r2SCAN run on CdZnSSe in Pmc2_1, No. 26 finished: volume = 23.9 Å³ per atom
PBEsol run on Bi2O2Se (bismuth oxyselenide) in I4/mmm, No. 139 finished: lattice constant a = 3.871 Å, lattice constant c = 12.14 Å [expt.: a = 3.891, c = 12.21 Å (quoted from Boller 1973)]